First-principles data

Compound & Space group & System & Method & Remark & Result & observed \\
\hline
hexagonal sodium strontium phosphide (NaSrP) & P-62m, No. 189 & +1% biaxial strain in the (0001) plane & PBE & - & lattice constant a 7.776 Å; lattice constant c 4.477 Å; density 3.009 g/cm³; mean distance to the nearest neighbour 3.040 Å; shortest distance from Na to its first shell of neighbours 2.924 Å; longest distance from Na to its first shell of neighbours 3.582 Å & - \\
Cd6SSe2Te3 & C2 & - & PET-OMAD-S (machine-learned potential) & - & shear modulus (Hill average) 26.65 GPa; Young's modulus (Hill average) 69.78 GPa & - \\
hexagonal zinc telluride & P6422, No. 181 & - & LDA & - & volume 25 Å³/atom & ZnTe (F-43m): volume = 28.08 Å³/atom (diffraction) \\
monoclinic WTaS3Se & Cm, No. 8 & - & PBE+D3(BJ) & - & density of states within about 0.4 eV of the Fermi level 0.411 states/eV per atom & - \\
Mn3Ge & Pm-3m & - & PBEsol & - & volume 12 Å³/atom & - \\
rhombohedral Cd4ZnSe4Te & R3m, No. 160 & +2% uniaxial strain along [0001] & MACE-MPA-0+D3(BJ) (machine-learned potential) & - & volume 29 Å³/atom & - \\
K3Na3Cu6As4 & Cm & -0.75% biaxial strain in the (001) plane & PBEsol & - & longest distance from Na to its first shell of neighbours 3.865 Å; strain normal to the (001) plane 0.891 % & - \\
trigonal indium gallium aluminum nitride (InGaAlN3) & P3m1, No. 156 & - & PET-MAD-S 1.6+D3(BJ) (machine-learned potential) & - & energy of formation -0.8 eV/atom & - \\
CsH2PO4 & P21/m & +1.5% biaxial strain in the (001) plane & LAK & - & mean electron mass 0.47 m_e & - \\
orthorhombic AgAlOSe & Pmm2, No. 25 & - & r²SCAN+D3(BJ) & - & density of states within about 0.2 eV of the Fermi level 0.124 states/eV per atom & - \\
tellurium-I & - & - & r²SCAN+D3(BJ) & - & volume 34 Å³/atom & volume = 33.99 Å³/atom (diffraction) \\
tetragonal BiGeSbTe4 & I-4m2, No. 119 & - & PBEsol & - & volume 32 Å³/atom & - \\
orthorhombic copper gallium oxide & Cmc21, No. 36 & -0.8% uniaxial strain along [001] & rev-vdW-DF2 & doubtful & density of states within about 0.2 eV of the Fermi level 0.125 states/eV per atom & - \\
L12 Ni3Ge & - & - & PBEsol & - & mean Fermi velocity 1.633 10⁵ m/s & - \\
MoSi & P213 & - & r2SCAN & - & density of states within about 0.2 eV of the Fermi level 0.627 states/eV per atom & - \\
cubic magnesium plumbide & Fm-3m, No. 225 & -1.5% biaxial strain in the (001) plane & PBEsol & - & lowest optical phonon at the zone centre (negative if imaginary) 179.7 cm⁻¹ & - \\
orthorhombic tantalum niobium silicide (Ta2NbSi6) & C222, No. 21 & - & MACE-MPA-0 (machine-learned potential) & - & volume 15 Å³/atom & - \\
TaWO4 & - & sheet & PBE & - & work function 7.1 eV & - \\
vanadium tin selenide (VSnSe4) & - & sheet & rev-vdW-DF2 & - & calculated band gap 0.0 eV & - \\
rhombohedral cesium chromium sulfide (CsCrS2) & R-3m, No. 166 & - & r2SCAN & - & volume 23 Å³/atom & - \\
rhombohedral LuAP & R32, No. 155 & - & MACE-MPA-0 (machine-learned potential) & - & volume 11 Å³/atom & - \\
Ba2ZrTiO6 & P4/mmm & - & PBE & - & calculated band gap 2.2 eV & Ba2ZrTiO6 (alloy, Pm-3m): band gap = 3.3 eV (diffuse reflectance) \\
matlockite-type CaFBr & - & - & PET-MAD-S 1.6 (machine-learned potential) & - & volume 20 Å³/atom & - \\
hcp lanthanum & - & - & PBEsol & - & volume 35 Å³/atom & La (Fm-3m): volume = 37.30 Å³/atom (diffraction) \\
NiSb & Fm-3m & - & PBE & - & density 8.257 g/cm³; mean distance to the nearest neighbour 2.628 Å; lattice constant a 5.255 Å; shortest distance from Ni to another atom 2.628 Å & NiSb (P63/mmc): density = 8.75 g/cm³ (300 K) \\
monoclinic strontium hafnium tantalum oxide (Sr2HfTaO6) & C2/m, No. 12 & - & MACE-MPA-0 (machine-learned potential) & - & lowest optical phonon at the zone centre (negative if imaginary) 48.94 cm⁻¹ & - \\
rhombohedral Mg2GeSiO6 & R3, No. 146 & - & PBE & - & energy of formation -2.4 eV/atom & - \\
orthorhombic Ir-Ni-Cu-Al compound IrNiCu2Al4 & Pmmm, No. 47 & - & PET-OMat-S (machine-learned potential) & - & volume 13 Å³/atom & - \\
rhombohedral Cd3ZnS3Se & R3m, No. 160 & +2.4% biaxial strain in the (10-10) plane & PBEsol & - & lattice constant c 10.28 Å; density 4.886 g/cm³; mean distance to the nearest neighbour 2.442 Å; shortest distance from Se to its first shell of neighbours 2.483 Å; longest distance from Se to its first shell of neighbours 2.625 Å; strain normal to the (10-10) plane -2.493 % & - \\
wurtzite indium(III) phosphide & - & - & SevenNet-0 (machine-learned potential) & without LO-TO splitting & top optical phonon 313 cm-1 & InP (zinc blende, F-43m): highest zone-centre phonon = 305 cm⁻¹ (single crystal, 300 K, Raman scattering) \\
monoclinic ordered Cd0.5Zn0.5S & Cm, No. 8 & +1% uniaxial strain along [001] & PBEsol & - & longest distance from S to its first shell of neighbours 2.520 Å; mean transverse strain -0.345 % & - \\
orthorhombic indium aluminum antimonide (In2AlSb3) & C2221, No. 20 & - & r2SCAN & - & density 5.190 g/cm³; mean distance to the nearest neighbour 2.734 Å; lattice constant a 6.431 Å; lattice constant b 19.25 Å; lattice constant c 6.427 Å & - \\